Calculated properties

Formula & Space group & Method & Remark & Result & observed \\
\hline
9R-BaMnO3 & - & PBEsol & not the ground state & density 6.224 g/cm³; mean distance to the nearest neighbour 2.086 Å; lattice constant a 5.648 Å; lattice constant c 20.88 Å; shortest distance from Mn to another atom 1.892 Å & a = 5.663, c = 20.955 Å (diffraction); BaMnO3 (β, hexagonal, P63/mmc): density 6.07 g/cm³ (pycnometry) \\
La2LuNbO7 & Ama2 & LDA & - & density 7.396 g/cm³; mean distance to the nearest neighbour 2.084 Å; lattice constant a 7.597 Å; lattice constant b 7.338 Å; lattice constant c 10.60 Å; mean distance from the Lu site to its 7 nearest neighbours 2.289 Å & - \\
CdSO3 & P21/m, monoclinic & PBEsol & - & density 5.094 g/cm³; mean distance to the nearest neighbour 1.689 Å; lattice constant a 4.170 Å; lattice constant b 5.204 Å; lattice constant c 6.039 Å; β of the conventional cell 106.8 ° & - \\
PbSiGe2 & P-4m2 & PBEsol & - & density 6.117 g/cm³; mean distance to the nearest neighbour 2.507 Å; lattice constant a 4.146 Å; lattice constant c 6.011 Å; mean distance from the Pb site to its 4 nearest neighbours 2.681 Å & - \\
MgAu2SnSe4 & C2/m, monoclinic & PBE & - & density 7.279 g/cm³; mean distance to the nearest neighbour 2.676 Å; lattice constant a 13.41 Å; lattice constant b 3.896 Å; lattice constant c 7.481 Å; β of the conventional cell 95.58 ° & - \\
LaCd2Ge2 & P-3m1, trigonal & PBEsol & - & density 6.994 g/cm³; mean distance to the nearest neighbour 2.780 Å; lattice constant a 4.453 Å; lattice constant c 7.037 Å; mean distance from the Cd site to its 4 nearest neighbours 2.733 Å & - \\
Zn2SSe & Cm & r2SCAN & - & density 4.754 g/cm³; mean distance to the nearest neighbour 2.365 Å; lattice constant a 14.48 Å; lattice constant b 3.902 Å; lattice constant c 9.315 Å; β of the conventional cell 105.7 ° & - \\
MnPtNi & P3m1 & PBEsol & not the ground state & density 13.08 g/cm³; mean distance to the nearest neighbour 2.515 Å; lattice constant a 2.704 Å; lattice constant c 6.192 Å; mean distance from the Pt site to its 12 nearest neighbours 2.683 Å & - \\
Cd2Cl3Br & P3m1, trigonal & PBE+D3(BJ) & - & density 4.371 g/cm³; mean distance to the nearest neighbour 2.680 Å; lattice constant a 3.892 Å; mean distance from the Cd site to its 6 nearest neighbours 2.689 Å & - \\
Ga4N & Pm-3m, cubic & PBEsol & - & density 6.176 g/cm³; mean distance to the nearest neighbour 2.321 Å; lattice constant a 4.286 Å; mean distance from the Ga site to its first shell of neighbours 2.735 Å & - \\
Sn2SSe & R-3m, rhombohedral & PBE & - & density 5.482 g/cm³; mean distance to the nearest neighbour 2.958 Å; lattice constant a 4.212 Å; lattice constant c 20.61 Å; mean distance from the Sn site to its 6 nearest neighbours 2.978 Å & - \\
MgAgZn2 & Fm-3m, cubic & PBEsol & - & density 6.914 g/cm³; mean distance to the nearest neighbour 2.737 Å; lattice constant a 6.321 Å; mean distance from the Ag site to its 8 nearest neighbours 2.737 Å & - \\
TaReS4 & P-6m2, hexagonal & rev-vdW-DF2 & - & density 7.426 g/cm³; mean distance to the nearest neighbour 2.435 Å; lattice constant a 3.285 Å; lattice constant c 11.85 Å; mean distance from the Ta site to its 6 nearest neighbours 2.467 Å & - \\
BaHfSb2S2 & P4mm, tetragonal & r2SCAN & - & density 6.686 g/cm³; mean distance to the nearest neighbour 2.795 Å; lattice constant a 4.113 Å; lattice constant c 9.152 Å; mean distance from the Ba site to its 5 nearest neighbours 3.086 Å & - \\
HfSi & Cmmm, orthorhombic & LDA & - & density 10.34 g/cm³; mean distance to the nearest neighbour 2.706 Å; lattice constant a 3.837 Å; lattice constant b 4.531 Å; lattice constant c 3.815 Å; mean distance from the Hf site to its 12 nearest neighbours 2.879 Å & HfSi (Pnma): density 10.28 g/cm³ (X-ray) \\
ZrHfSiGe & Pmm2, orthorhombic & PBEsol & - & density 8.573 g/cm³; mean distance to the nearest neighbour 2.716 Å; lattice constant a 3.904 Å; lattice constant b 7.548 Å; lattice constant c 4.870 Å; mean distance from the Hf site to its 12 nearest neighbours 2.969 Å & - \\